KO3Cl phase II (R3m) | GGA-PBEsol (remark: without LO-TO splitting) | highest Γ-point phonon frequency: 899 cm^-1; vs lab value: KO3Cl (P21/m): highest zone-centre phonon 982 cm⁻¹ (Raman)
IrBaGe2 (No. 166) | DFT-LDA (remark: without LO-TO splitting) | highest Γ-point phonon frequency: 196 cm^-1
RuMnP4 (No. 10) | GGA-PBEsol (remark: without LO-TO splitting) | highest Γ-point phonon frequency: 456 cm^-1
Hg3ZnSe2Te2 (Pmm2) | Stillinger-Weber (force field) (remark: without LO-TO splitting) | highest Γ-point phonon frequency: 296 cm^-1
CdAg2SiSe3Te (No. 8) | GGA-PBEsol (remark: without LO-TO splitting) | highest Γ-point phonon frequency: 392 cm^-1
arsenic trifluoride (AsF3) (No. 63) | r²SCAN+D3(BJ) (remark: without LO-TO splitting) | highest Γ-point phonon frequency: 664 cm^-1
RuNiRh (I4mm) | GGA-PBEsol (remark: without LO-TO splitting) | highest Γ-point phonon frequency: 261 cm^-1
Ti3Fe2Zn (P4/mmm), at 5 GPa | GGA-PBEsol (remark: without LO-TO splitting) | highest Γ-point phonon frequency: 360 cm^-1
Y2S3 (P-3m1) | HSE (remark: without LO-TO splitting) | highest Γ-point phonon frequency: 309 cm^-1
GaCuMgSe3 (No. 8) | PET-MAD-S 1.6 (machine-learned potential) (remark: without LO-TO splitting) | highest Γ-point phonon frequency: 300 cm^-1
potassium diiodoaurate (KAuI2) (No. 194) | r²SCAN (remark: without LO-TO splitting) | highest Γ-point phonon frequency: 205 cm^-1
Fe4Cs2Se3S (No. 38) | GGA-PBEsol (remark: without LO-TO splitting) | highest Γ-point phonon frequency: 392 cm^-1